{"formula": "ordered Mn₅Sn₁.₅Si₁.₅", "sg": "P6̄2m, hexagonal", "xc": "r2SCAN", "cell volume per atom [Å3/atom]": 15.1}
{"formula": "BaTeO3", "sg": "P21/m", "xc": "HSEsol", "cell volume per atom [Å3/atom]": 18.0, "experiment": "volume = 18.76 Å³/atom (diffraction)"}
{"formula": "MnSb₃", "sg": "Im3̄, cubic", "xc": "r2SCAN", "cell volume per atom [Å3/atom]": 27.9}
{"formula": "YIr2In7", "sg": "I4/mmm", "xc": "r2SCAN+rVV10", "cell volume per atom [Å3/atom]": 22.3}
{"formula": "Ac2O3", "sg": "P-3m1", "xc": "r2SCAN", "cell volume per atom [Å3/atom]": 18.3, "experiment": "volume = 18.16 Å³/atom (diffraction)"}
{"formula": "Nb₄C₃", "sg": "R3̄m, rhombohedral", "xc": "r2SCAN", "cell volume per atom [Å3/atom]": 12.5}
{"formula": "RuGa₁₅Bi₈P₈", "sg": "P1, triclinic", "xc": "HSEsol", "cell volume per atom [Å3/atom]": 24.4}
{"formula": "ordered Mg₀.₇₅Cd₀.₂₅Se", "sg": "I4̄2m, tetragonal", "xc": "r2SCAN+rVV10", "cell volume per atom [Å3/atom]": 26.5}
{"formula": "CuAl₈W₇O₃₂", "sg": "C2, monoclinic", "xc": "r2SCAN+U", "cell volume per atom [Å3/atom]": 10.0}
{"formula": "Ti₇Ta₈VC₁₆", "sg": "P1̄, triclinic", "xc": "r2SCAN", "cell volume per atom [Å3/atom]": 10.6}
{"formula": "Hf24ZnGe16", "sg": "P4/m", "case": "no spin", "xc": "r2SCAN", "cell volume per atom [Å3/atom]": 18.6}
{"formula": "GeNbTe₆", "sg": "C2/m, monoclinic", "xc": "r2SCAN+rVV10", "cell volume per atom [Å3/atom]": 29.2}
{"formula": "cubic double perovskite Ba₂MgOsO₆", "xc": "r2SCAN", "cell volume per atom [Å3/atom]": 13.2}
{"formula": "PrOS", "sg": "Cmce, orthorhombic", "xc": "r2SCAN", "cell volume per atom [Å3/atom]": 19.0}
{"formula": "Ag₈Cu₈Hg₇MnGe₈S₃₂", "sg": "I4̄, tetragonal", "xc": "r2SCAN", "cell volume per atom [Å3/atom]": 21.3}
{"formula": "Ti₆Nb₁₇MoO₃₆", "sg": "P1, triclinic", "xc": "r2SCAN+U", "cell volume per atom [Å3/atom]": 13.1}
{"formula": "Sr₃Zn₃Ga", "sg": "C2/m, monoclinic", "xc": "r2SCAN", "cell volume per atom [Å3/atom]": 27.7}
{"formula": "Hf₃Zn₃C", "sg": "Fd3̄m, cubic", "xc": "r2SCAN", "cell volume per atom [Å3/atom]": 15.6}
{"formula": "KWTeO4F3", "sg": "P21/c", "case": "no spin", "xc": "r2SCAN", "cell volume per atom [Å3/atom]": 15.3}
{"formula": "ordered In₂Se₀.₅S₂.₅", "sg": "P3m1, trigonal", "xc": "r2SCAN+rVV10", "cell volume per atom [Å3/atom]": 24.6}
{"formula": "Y2Ni3Si5", "sg": "Ibam", "xc": "r2SCAN", "cell volume per atom [Å3/atom]": 14.9}
{"formula": "W7Ni6", "sg": "R-3m", "xc": "r2SCAN", "cell volume per atom [Å3/atom]": 13.2}
{"formula": "NiRhP6", "sg": "C2/m", "xc": "r2SCAN", "cell volume per atom [Å3/atom]": 15.6}
{"formula": "CeHf7O16", "sg": "P-1", "xc": "r2SCAN", "cell volume per atom [Å3/atom]": 11.9}
{"formula": "orthorhombic scandium(III) molybdate", "xc": "r2SCAN", "cell volume per atom [Å3/atom]": 18.2}
{"formula": "Hf3Mo2N3", "sg": "I4/mmm", "xc": "r2SCAN", "cell volume per atom [Å3/atom]": 12.8}
{"formula": "B2 ScPt", "sg": "Pm3̄m, cubic", "xc": "r2SCAN", "cell volume per atom [Å3/atom]": 17.7, "experiment": "volume = 17.48 Å³/atom (diffraction)"}
{"formula": "RbBa₇W₈O₃₂", "sg": "P1, triclinic", "xc": "B3LYP", "cell volume per atom [Å3/atom]": 17.7}
{"formula": "LaAuO", "sg": "P4/nmm, tetragonal", "xc": "r2SCAN+rVV10", "cell volume per atom [Å3/atom]": 20.3}
{"formula": "Lu3InN2", "sg": "P63/mmc", "xc": "r2SCAN", "cell volume per atom [Å3/atom]": 17.2}
{"formula": "Fe₈Ir", "sg": "I4/mmm, tetragonal", "xc": "r2SCAN", "cell volume per atom [Å3/atom]": 12.1}
{"formula": "Mg7Sn3O2", "sg": "Cmmm", "xc": "r2SCAN", "cell volume per atom [Å3/atom]": 17.8}